## KSnBrI2 (space group P21/m)
r²SCAN+rVV10 results
enthalpy of formation: -1.33 eV per atom

## intermetallic HfCo₂Ga (space group Fm3̄m, No. 225)
r2SCAN results
enthalpy of formation: -0.45 eV per atom

## intermetallic LaCuPdIn (space group R3m, No. 160)
LAK results
calculated band gap Eg: 0.00 eV

## Zr₄SnPN₂ (space group P6̄m2, No. 187)
HSE06 results
K0: 168 GPa

## intermetallic Cu₃CeBi₂ (space group P3̄m1, No. 164)
LDA results
electronic DOS in a window of about ±0.2 eV centered on the Fermi energy: 1.604 states/eV per atom
electron spin polarization in an energy window around EF: 86.72 %
highest spin moment of any atom: 0.808 μB

## Hf₂PtS₄Se₂ (space group C2/m, No. 12)
rVV10 results
enthalpy of formation: -1.17 eV per atom

## YTlGeCl₆ (space group P312, No. 149), fixed YTlGeBr₆ cell
r2SCAN results
min. optical phonon freq. at Γ (imag. as negative): -51.21 1/cm
mean high-frequency relative permittivity: 3.049
zero-frequency electronic refractive index (directional average): 1.746
signed birefringence (nε − nω): -0.128

## Cu₂CdHfSe₂Te₂ (space group Fmm2, No. 42), +0.5% biaxial strain parallel to (001)
PBEsol results
remark: without LO-TO splitting
highest phonon wavenumber at q = 0 (without LO–TO splitting): 228 1/cm

## Ca2LaTaO6 (space group R-3)
AM05 results
calculated band gap Eg: 3.87 eV

## cubic titanium trialuminide
LDA results
electronic DOS in a window of about ±0.4 eV centered on the Fermi energy: 0.553 states/eV per atom

## HfTi2NbN4 (space group P3m1)
LDA results
enthalpy of formation: -1.95 eV per atom

## Zn₆S₃Te₂Se (space group C2, No. 5)
PBEsol results
enthalpy of formation: -0.61 eV per atom

## GaSeI (space group P2₁/m, No. 11)
SevenNet-0+D3(BJ) (machine-learned potential) results
K0: 15 GPa

## LuOF (lutetium oxide fluoride) (space group Pnma, No. 62)
B1WC results
calculated band gap Eg: 6.77 eV

## ruthenium titanium silicide (Ru₅TiSi₄) (space group P4/mmm, No. 123)
MS2 results
remark: doubtful: it includes the strain energy of another functional's geometry
enthalpy of formation: -0.61 eV per atom

## Cs2NaNbSe4 (space group I-42m)
optB88-vdW results
calculated smallest direct gap: 1.685 eV

## Si₃GeSn₂ (space group P3m1, No. 156), -1.5% biaxial strain parallel to (0001)
HSE06 results
calculated band gap Eg: 0.62 eV

## BeCN2 (space group I-4m2)
r2SCAN results
lattice parameter along the a axis: 2.971 Å
c: 8.587 Å
density: 2.148 g/cm3
average distance from each atom to its closest neighbor: 1.355 Å
shortest C nearest-neighbour distance: 1.223 Å
longest C–X distance (X = first-shell neighbor): 1.223 Å

## CdS (cadmium(II) sulfide) (space group P4₂/mnm, No. 136), under uniaxial strain of -3.6% in the [110] direction
r2SCAN results
remark: without LO-TO splitting
highest phonon wavenumber at q = 0 (without LO–TO splitting): 315 1/cm
experimental value: CdS (F-43m): highest zone-centre phonon 246 cm⁻¹ (film, 4.1 nm, 100 K, in situ resonant Raman)

## RbCa2Cl5 (space group Immm)
HSE06 results
volume per atom: 27.7 Å^3/atom

## wurtzite zinc(II) oxide, +3% [11̄00]/[112̄0] shear strain
r2SCAN results
remark: without LO-TO splitting
highest phonon wavenumber at q = 0 (without LO–TO splitting): 544 1/cm
experimental value: ZnO (P63mc): highest zone-centre phonon 552 cm⁻¹ (the silent B1 mode, at 10 K, by inelastic neutron scattering, on a single crystal)

## ZrVAs2 (space group P63mc), on the lattice of ZrTiAs2
r2SCAN results
electronic DOS in a window of about ±0.2 eV centered on the Fermi energy: 0.703 states/eV per atom
electron spin polarization in an energy window around EF: 42.81 %
highest spin moment of any atom: 2.126 μB

## intermetallic Pt₂PdGa (space group P4/mmm, No. 123)
r2SCAN results
electronic DOS in a window of about ±0.2 eV centered on the Fermi energy: 0.468 states/eV per atom
Fermi velocity averaged over the Fermi surface: 6.883 10⁵ m/s
free-carrier plasma energy averaged over all directions: 6.820 eV
bare in-plane plasma frequency ωp,ab: 6.929 eV
Drude ħω_p (c-axis component): 6.596 eV
direction-averaged ρλ: 8.450 10⁻¹⁶ Ω m²

## potassium silver copper phosphide (KAg₂Cu₃P₂) (space group R3̄m, No. 166)
PBEsol results
K0: 33 GPa